Within PBEsol, orthorhombic HfTi₂CN₂ (space group Imm2) is found to have a cell volume per atom of 10 Å³/atom. Ta2O5 (space group Cm) (+1.5% uniaxial strain along [001]) was studied in PBEsol, where its electron band mass equals 2.29 m₀. MgZnMnO4 (space group Imma) was studied in PBE+U, where its highest spin magnetic moment among all atomic sites equals 3.160 Bohr magnetons. Within PET-OMat-S (machine-learned potential), monoclinic Ta₆CN₂ (space group C2/m) (+2.4% biaxial strain in the (001) plane) is found to have a cell volume per atom of 14 Å³/atom. orthorhombic Hf₂CN (space group Pmmn) (-2.4% biaxial strain in the (100) plane, other dimensions held) was studied in PBE, where its ⟨dNN⟩ equals 2.243 Å, its shortest N–neighbor distance in the first coordination shell equals 2.243 Å and its maximum first-shell N–neighbour separation r_max equals 2.309 Å. Within GFN1-xTB (tight binding), simple cubic Si is found to have a cell volume per atom of 17 Å³/atom. When Si (Fd-3m) is measured, the volume is 20.02 Å³/atom (298 K, diffraction). Within r2SCANh, rhombohedral WS₂ is found to have a calculated band gap of 1.5 eV. Experimentally, it has an optical gap of 2.07 eV (3R). tetragonal In₃P₂As (space group I4̄m2) was studied in PBE, where its length of lattice vector a equals 4.270 Å, its lattice constant c equals 18.08 Å, its mass density equals 4.850 g/cm³ and its ⟨dNN⟩ equals 2.603 Å. hexagonal NbNaSe₂ (space group P6₃/mmc) (+2.4% biaxial strain in the (0001) plane, other dimensions held) was studied in PBE, where its directional harmonic mean hole mass ⟨1/mh*⟩⁻¹ equals 0.733 m₀. Within PBEsol, Mg3Zn2O5 (space group I4/mmm) is found to have a directional harmonic mean hole mass ⟨1/mh*⟩⁻¹ of 0.842 m₀. Within PBE, Co3Pd2Ni3 (space group Pm) is found to have a shortest Ni–neighbor distance in the first coordination shell of 2.448 Å and a maximum first-shell Ni–neighbour separation r_max of 2.678 Å. monoclinic ordered PdSi₀.₂₅Ge₀.₇₅ (space group Pm) was studied in PET-OMat-S (machine-learned potential) (remark: without LO-TO splitting), where its highest phonon wavenumber at q = 0 (without LO–TO splitting) equals 322 cm^-1. orthorhombic ZrP₂ (space group Pnma) (+2% uniaxial strain along [010]) was studied in PBE, where its maximum first-shell Zr–neighbour separation r_max equals 2.813 Å and its mean lateral strain ε_lat equals -0.426 %. orthorhombic H₂Mg₂SiO₅ (space group Imm2) (+2% biaxial strain in the (001) plane) was studied in MACE-MPA-0+D3(BJ) (machine-learned potential), where its E_strain equals 4.086 meV/atom and its mean biaxial stress (tension positive) equals 2.755 GPa. orthorhombic WVO₄ (space group Cmmm) (on the lattice of NbWO4) was studied in PBE, where its density of states within about 0.2 eV of the Fermi energy equals 0.387 states/eV per atom, its near-EF spin polarization equals 54.44 % and its highest spin magnetic moment among all atomic sites equals 1.998 Bohr magnetons. monoclinic ordered HfTa₀.₅Nb₀.₅C₂ (space group P2/m) was studied in PBEsol, where its length of lattice vector a equals 5.529 Å, its lattice constant b equals 3.192 Å, its lattice constant c equals 5.544 Å, its mass density equals 12.22 g/cm³ and its ⟨dNN⟩ equals 2.245 Å. rhombohedral TiNaO₂ (space group R3̄m) was studied in r2SCAN+rVV10, where its calculated band gap equals 0.0 eV. trigonal ordered In₀.₅Ga₀.₅As (space group P3m1) (-0.75% biaxial strain in the (11-20) plane) was studied in HSE06 (remark: doubtful: the step to a band edge, which was taken from another method's bands, may not hold here), where its calculated minimum direct band gap equals 0.426 eV. Experimentally, In0.5Ga0.5As (alloy, F-43m) has a band gap of 0.72 eV (polycrystal, 300 K, direct, n = 5e16 to 2.5e18 cm-3, photoconductivity). Within LAK, orthorhombic BiMn (space group Cmcm) is found to have a density of states within about 0.4 eV of the Fermi energy of 0.360 states/eV per atom, a near-EF spin polarization of 2.50 % and a highest spin magnetic moment among all atomic sites of 3.867 Bohr magnetons. Experiment gives BiMn (P63/mmc) an ordered moment of 3.9 μB (for Mn, at 5 K, by neutron diffraction, on a single crystal). Within PET-MAD-S 1.6+D3(BJ) (machine-learned potential), GaYSb2 (space group P3m1) is found to have a min. optical phonon freq. at Γ (imag. as negative) of -33.36 cm^-1. Within r2SCAN, tetragonal Al₃Co (space group P4/mmm) (+2.4% biaxial strain in the (001) plane) is found to have a lattice strain perpendicular to the (001) planes of -2.805 %. trigonal NbMo₂TiS₈ (space group P3m1) (+2% biaxial strain in the (0001) plane) was studied in r2SCAN+rVV10, where its density of states within about 0.4 eV of the Fermi energy equals 0.303 states/eV per atom. Within HSE06@PBE, orthorhombic In₂Ba₂O₅ (space group Ima2) (+2% uniaxial strain along [100]) is found to have a calculated minimum direct band gap of 2.195 eV. In the lab, In2Ba2O5 (Ima2) shows an optical gap of 2.94 eV (at an unstated temperature, by diffuse reflectance spectroscopy, on a polycrystal). Within PBE+D3(BJ), tetragonal ZnSnO₂ (space group P4mm) (remark: doubtful) is found to have a directional harmonic mean hole mass ⟨1/mh*⟩⁻¹ of 1.109 m₀. Within WC, monoclinic Ru₃PbO₈ (space group C2/m) (-1% uniaxial strain along [001]) is found to have a density of states within about 0.4 eV of the Fermi energy of 0.590 states/eV per atom. Ge3Si3N8 (space group R3) was studied in PET-OMAD-S (machine-learned potential), where its bulk modulus B equals 223 GPa. Sr2ZrTiO6 (space group P4/mmm) was studied in PBE0, where its calculated band gap equals 4.5 eV. HfTiTaN3 (space group P-3m1) (+1.5% biaxial strain in the (0001) plane, other dimensions held) was studied in LDA, where its ⟨dNN⟩ equals 2.176 Å, its shortest Ta–neighbor distance in the first coordination shell equals 2.177 Å and its maximum first-shell Ta–neighbour separation r_max equals 2.202 Å. orthorhombic Al₆GaNAs₆ (space group Imm2) was studied in PBE, where its cell volume per atom equals 21 Å³/atom. Within PBE, rhombohedral Li₈GeO₆ (space group R3̄) (+1.6% biaxial strain in the (0001) plane, other dimensions held) is found to have an electron band mass of 0.64 m₀. C15 Laves phase V₂Ta (+2% uniaxial strain along [001]) was studied in PBEsol, where its density of states within about 0.2 eV of the Fermi energy equals 1.450 states/eV per atom, its E_strain equals 2.257 meV/atom and its axial stress under uniaxial loading (tensile positive) equals 2.792 GPa. monoclinic ordered Ba₀.₅Sr₀.₅Pd₂As₂ (space group C2/m) was studied in PBEsol (remark: doubtful: it includes the strain energy of another functional's geometry), where its formation energy equals -0.8 eV per atom.